| Formula | Space group | System | Functional | Remark | Result | measured |
|---|---|---|---|---|---|---|
| niobium metal | I4/mmm, No. 139 | ε_biaxial = +1.5%, strain plane (001) | DFT-PBEsol | - | cell length a 3.319 Å; cell parameter along the c axis 3.219 Å | - |
| monoclinic zinc tungstate | - | In_Zn center, 1-in-4 replacement | DFT-PBEsol | - | cell length a 4.728 Å; b 5.745 Å; cell parameter along the c axis 4.986 Å; average distance from the dopant site to its 6 nearest neighbors 2.162 Å; ΔV/V (per-atom volumes) 2.920 % | - |
| ordered Sn0.25Si0.75C | P3m1, No. 156 | at a (0001) biaxial strain of +1.5%, indices referred to the ordered structure's axes | DFT-PBE | - | cell length a 3.265 Å; cell parameter along the c axis 10.59 Å | - |
| Li2Pd4ZnSn | R-3m, No. 166 | - | DFT (r2SCAN) | - | cell length a 4.346 Å; cell parameter along the c axis 21.32 Å | - |
| ordered MoS1.5Te0.5 | P3m1, No. 156 | - | r²SCAN+D3(BJ) | - | cell length a 3.254 Å; cell parameter along the c axis 12.74 Å | - |
| ordered Sn0.3125Ge0.6875 | Pmm2, No. 25 | Sb_Sn center (site 1 of 3), 1-in-10 replacement | DFT (r2SCAN) | - | cell length a 4.234 Å; b 16.91 Å; cell parameter along the c axis 5.978 Å; average distance from the dopant site to its 4 nearest neighbors 2.695 Å; ΔV/V (per-atom volumes) 0.974 % | - |
| Na2HCl | R-3m | - | DFT-PBEsol | - | cell length a 3.712 Å; cell parameter along the c axis 18.25 Å; D_calc 1.885 g/cm3; average nearest-neighbour interatomic distance 2.581 Å; minimum interatomic distance 2.530 Å | - |
| CuAlAsI | I212121, No. 24 | - | DFT-PBE | - | cell length a 5.918 Å; b 5.979 Å; cell parameter along the c axis 11.96 Å | - |
| Ta3TiC4 | Pm-3m | Cl substituting for C (next to 6 Ta), 1 in 16 | DFT (r2SCAN) | - | cell length a 4.487 Å; average distance from the dopant site to its 6 nearest neighbors 2.489 Å; ΔV/V (per-atom volumes) 3.716 % | - |
| Na3AsSe3 | P213, No. 198 | - | DFT-PBEsol | - | cell length a 8.807 Å | a = 8.925 Å (single crystal, single-crystal X-ray diffraction) |
| TaNbCN | P3m1, No. 156 | P_C center (next to 6 Ta), 1-in-8 replacement | DFT-PBEsol | - | cell length a 3.144 Å; cell parameter along the c axis 10.55 Å; average distance from the dopant site to its 6 nearest neighbors 2.356 Å; ΔV/V (per-atom volumes) 3.054 % | - |
| ordered Sn0.5Si0.5O2 | I41/amd, No. 141 | - | DFT-PBE | - | cell length a 6.566 Å; cell parameter along the c axis 6.120 Å; D_calc 5.306 g/cm3; average nearest-neighbour interatomic distance 1.723 Å; minimum interatomic distance 1.646 Å | - |
| ordered Mg0.25Zn0.75O | Pm-3m, No. 221 | Li_Zn center, 1-in-12 replacement | DFT-PBE | - | cell length a 4.294 Å; average distance from the dopant site to its 6 nearest neighbors 2.179 Å; ΔV/V (per-atom volumes) -1.217 % | - |
| BaHfO2S | P4mm, No. 99 | Fe_Hf center, 1-in-8 replacement | DFT-PBEsol | - | cell length a 3.975 Å; cell parameter along the c axis 5.997 Å; average distance from the dopant site to its 4 nearest neighbors 1.922 Å; ΔV/V (per-atom volumes) -1.370 % | - |
| Pb2ZrTiO6 | Pmm2 | - | DFT-PBE | - | cell length a 4.022 Å; b 7.965 Å; cell parameter along the c axis 4.501 Å | - |
| MoSSe | - | freestanding sheet | DFT-PBEsol | - | cell length a 3.202 Å; separation of the outermost nuclei along the surface normal 3.225 Å | - |
| Bi2FeAlO6 | R3, No. 146 | Sn_Bi center (site 1 of 2), 1-in-8 replacement | DFT-PBEsol | - | cell length a 5.461 Å; cell parameter along the c axis 13.50 Å; average distance from the dopant site to its 6 nearest neighbors 2.171 Å; ΔV/V (per-atom volumes) -0.886 % | - |
| LiBiTi2O6 | Pm, No. 6 | - | DFT-PBE | - | cell length a 3.720 Å; b 7.588 Å; cell parameter along the c axis 4.876 Å | - |
| SnCSi6 | R3m, No. 160 | - | DFT-PBEsol | - | cell length a 7.471 Å; cell parameter along the c axis 9.263 Å | - |
| t-barium tetrafluorostannate | - | In_Sn center, 1-in-4 replacement | r²SCAN+D3(BJ) | - | cell length a 4.306 Å; cell parameter along the c axis 10.85 Å; average distance from the dopant site to its 5 nearest neighbors 2.185 Å; ΔV/V (per-atom volumes) -0.462 % | - |
| yttrium tetraboride | P4/mbm, No. 127 | C_B center (site 2 of 3), 1-in-32 replacement | DFT (LDA) | - | cell length a 7.013 Å; cell parameter along the c axis 3.927 Å; average distance from the dopant site to its 5 nearest neighbors 1.657 Å; ΔV/V (per-atom volumes) -0.845 % | - |
| ordered Sn0.25Si0.25Ge0.5 | P3m1, No. 156 | In_Sn center (site 3 of 3), 1-in-9 replacement | DFT-PBEsol | - | cell length a 4.117 Å; cell parameter along the c axis 20.27 Å; average distance from the dopant site to its 4 nearest neighbors 2.567 Å; ΔV/V (per-atom volumes) -0.242 % | - |
| ordered ZnSe0.75Te0.25 | P3m1, No. 156 | Cl_Se center (site 1 of 3), doped with 16.7% chlorine | DFT (r2SCAN) | - | cell length a 4.094 Å; cell parameter along the c axis 13.72 Å; average distance from the dopant site to its 4 nearest neighbors 2.670 Å; ΔV/V (per-atom volumes) 2.929 % | - |
| ordered In0.25Ga0.75Se | P3m1, No. 156 | Te_Se center (site 4 of 4), 1-in-16 replacement | r²SCAN+D3(BJ) | - | cell length a 3.838 Å; cell parameter along the c axis 16.34 Å; average distance from the dopant site to its 3 nearest neighbors 2.631 Å; ΔV/V (per-atom volumes) 1.575 % | - |
| Sr3CrN3 | P63/m, No. 176 | - | DFT-PBE | - | cell length a 7.819 Å; cell parameter along the c axis 5.244 Å; D_calc 4.269 g/cm3; average nearest-neighbour interatomic distance 2.133 Å; minimum interatomic distance 1.726 Å | a = 7.724, c = 5.249 Å (single crystal, single-crystal X-ray diffraction) |
| hexagonal titanium diboride | - | - | DFT-PBEsol | - | cell length a 3.019 Å; cell parameter along the c axis 3.189 Å; D_calc 4.584 g/cm3; average nearest-neighbour interatomic distance 1.949 Å; mean bond length at the Ti site for 12-fold coordination 2.362 Å | a = 3.026, c = 3.213 Å (AlB2 type (C32), X-ray diffraction), density = 4.52 g/cm³ (AlB2 type, X-ray density) |
| ordered In0.4Al0.6As | Cm, No. 8 | S_As center (site 2 of 3), 1-in-15 replacement | DFT-PBEsol | - | cell length a 7.133 Å; b 20.73 Å; cell parameter along the c axis 4.102 Å; average distance from the dopant site to its 4 nearest neighbors 2.551 Å; ΔV/V (per-atom volumes) -0.044 % | - |
| ScInAlN3 | P3m1, No. 156 | Zr_In center, 1-in-4 replacement | DFT (LDA) | - | cell length a 3.085 Å; cell parameter along the c axis 7.594 Å; average distance from the dopant site to its 6 nearest neighbors 2.229 Å; ΔV/V (per-atom volumes) -0.353 % | - |
| K2Mg5Sn3 | I4/mmm | - | DFT-PBEsol | - | cell length a 4.928 Å; cell parameter along the c axis 23.34 Å | - |
| InGaPAs | P3m1, No. 156 | - | DFT-PBEsol | - | cell length a 4.065 Å; cell parameter along the c axis 13.44 Å | - |
| WHf3Se8 | Pmm2 | Bi substituting for Se (site 4 of 4), 1 in 16 | r²SCAN+rVV10 | - | cell length a 3.513 Å; b 13.27 Å; cell parameter along the c axis 6.189 Å; average distance from the dopant site to its 3 nearest neighbors 3.166 Å; ΔV/V (per-atom volumes) 0.510 % | - |
| BiAsF10 | P4/m | - | PBE+D3(BJ) | doubtful | cell length a 6.699 Å | - |